Computed values

MgCd2ZnTe4 (Cm) (-1% uniaxial strain along [001]) was studied in DFT-PBE, where its a-axis lattice constant equals 15.23 Å, its lattice constant b equals 4.601 Å, its c-axis lattice parameter equals 7.871 Å, its ρ_calc equals 5.045 g/cm³, its avg. NN distance rNN equals 2.760 Å and its smallest first-neighbour distance of zinc equals 2.682 Å.

TiVO4 (I-4m2) (-3.6% uniaxial strain along [001]) was studied in DFT-PBE, where its a-axis lattice constant equals 3.808 Å, its c-axis lattice parameter equals 9.232 Å, its ρ_calc equals 4.040 g/cm³, its avg. NN distance rNN equals 1.931 Å, its smallest first-neighbour distance of titanium equals 1.941 Å and its distance from Ti to its farthest first-shell neighbor equals 2.000 Å.

Within DFT-r2SCAN, Mo (Im-3m) is found to have a density of states within about 0.2 eV of the Fermi energy of 0.564 states/eV per atom, an average band velocity magnitude at EF of 8.389 10⁵ m/s, a G_VRH of 128.3 GPa, a Hill-averaged Young's modulus of 332.9 GPa, a second-order elastic constant C11 of 496.9 GPa and a second-order elastic constant C12 of 163.4 GPa. In experiments on it, the shear modulus is 117 GPa (297 K), the Young's modulus is 317 GPa (bcc, 294 K), the C11 is 440.8 GPa (bcc, single crystal, 298 K) and the C12 is 161.6 GPa (298 K, ultrasonic pulse superposition).

A 2D sheet of BN was studied in PET-OMAD-S+D3(BJ) (machine-learned potential), where its average in-plane Young's modulus of the sheet equals 261.8 N/m.